PBEsol predicts that HfMn₂As₂ (I4/mmm) (under biaxial strain of +0.5% in the (110) plane) has a volume of 14.6 Å³/atom. PET-MAD-S 1.6 (machine-learned potential) gives CuPS3 (C2/m) (C2/m order with 43% unlike pairs) a volume of 21.8 Å³/atom. r²SCAN+rVV10 predicts that Cu2PtNiAl4 (P4/mmm) has a volume of 12.9 Å³/atom. PBEsol predicts that TiAgGa (P6₃/mmc) has a volume of 15.9 Å³/atom. LDA gives α-oxygen (under biaxial strain of -4.5% in the (100) plane) a volume of 14.4 Å³/atom. PBEsol predicts that MnIrPt₆ (I4/mmm) (under biaxial strain of +2.4% in the (001) plane) has a volume of 15.0 Å³/atom. SevenNet-0 (machine-learned potential) gives Zn₂PtO₄ (Imma) (Imma-type order, 62% pairs of dissimilar atoms) a volume of 11.4 Å³/atom. PET-OMat-S+D3(BJ) (machine-learned potential) predicts that C₇H₁₂Cl₆N₆O₆ (C2) (external pressure of 3 GPa) has a volume of 10.5 Å³/atom. In experiments on C7H12Cl6N6O6 (C2) at ambient pressure, the volume is 12.30 Å³/atom (295 K, diffraction). HSE06 gives Sc₅SiTe₄ (I4/m) (under biaxial strain of +1.5% in the (001) plane) a volume of 25.0 Å³/atom. OFR2 gives Sr₂BiNbO₆ (C2/m) a volume of 14.6 Å³/atom. PET-OMAD-S (machine-learned potential) gives Hg2Cd6S7Se (P3m1) a volume of 25.3 Å³/atom. PBEsol predicts that Y₃MnAl₃SiGe (P-6) (ferromagnetic) has a volume of 18.9 Å³/atom. MACE-MPA-0+D3(BJ) (machine-learned potential) predicts that Ag₂SrCaMg₂Si₂N₆ (C2) has a volume of 12.6 Å³/atom. r²SCAN+rVV10 predicts that LaFeGe3 (I4mm) has a volume of 18.6 Å³/atom. In experiments on it, the volume is 19.01 Å³/atom (295 K, diffraction). HSE06 gives IrNiCu2Ag3 (Cm) a volume of 14.4 Å³/atom. PBEsol gives ordered Sr₂.₅Ca₀.₅Cd₂ (P4/mmm) (under biaxial strain of -1% in the (001) plane) a volume of 33.9 Å³/atom. SOGGA gives Ba₂CuB₂O₆ (R-3m) a volume of 12.0 Å³/atom. Experimentally, Ba2CuB2O6 (Pnma) has a volume of 14.30 Å³/atom (diffraction). PBEsol gives calcium pyroniobate (C2/m) (under biaxial strain of +1% in the (001) plane) a volume of 16.0 Å³/atom. When unstrained Ca2Nb2O7 (Pna21) is measured, the volume is 12.73 Å³/atom (293 K, diffraction). PET-OMat-S (machine-learned potential) predicts that BaOsN3 (Pmc21) has a volume of 19.7 Å³/atom. SCAN+rVV10 predicts that C4Te6 (P21/c) has a volume of 26.9 Å³/atom. r²SCAN+D3(BJ) gives C₁₆H₁₀HgN₄O₂ (P-1) a volume of 10.2 Å³/atom. In experiments on C16H10HgN4O2 (P-1), the volume is 10.44 Å³/atom (85 K, diffraction). PET-OMat-S+D3(BJ) (machine-learned potential) predicts that C32H30O8S2 (P-1) (remark: doubtful: the cell isn't fully relaxed) has a volume of 9.5 Å³/atom. Measurements on it find a volume of 9.78 Å³/atom (100 K, diffraction). PET-MAD-S 1.6 (machine-learned potential) predicts that Nb₃CrC₃ (R3m) has a volume of 11.6 Å³/atom. PBEsol gives Pt₂CuZn (I4/mmm) a volume of 13.6 Å³/atom. PET-OMat-S (machine-learned potential) predicts that HfWO4 (P4/nmm) (+2% biaxial strain in the (001) plane) has a volume of 11.2 Å³/atom. PET-OMat-S (machine-learned potential) gives Pb₂Mg₂SSe₃ (P4mm) a volume of 25.2 Å³/atom. MS2 gives MgZrTe₂ (P6₃/mmc) (external pressure of 0.5 GPa) a volume of 24.6 Å³/atom. PBEsol predicts that Al₄BN₄Sb (R3m) (external pressure of 1 GPa) has a volume of 12.0 Å³/atom. SevenNet-0 (machine-learned potential) gives IrPd₈ (I4/mmm) a volume of 15.4 Å³/atom. PBEsol predicts that Ni₂PdAl (P4/mmm) has a volume of 12.1 Å³/atom. AM05 gives ordered WSi₁.₅Ge₀.₅ (Amm2) a volume of 13.6 Å³/atom. r2SCAN predicts that YSc₃Sb₃Te (Immm) (Immm-type order, 50% pairs of dissimilar atoms) has a volume of 26.8 Å³/atom.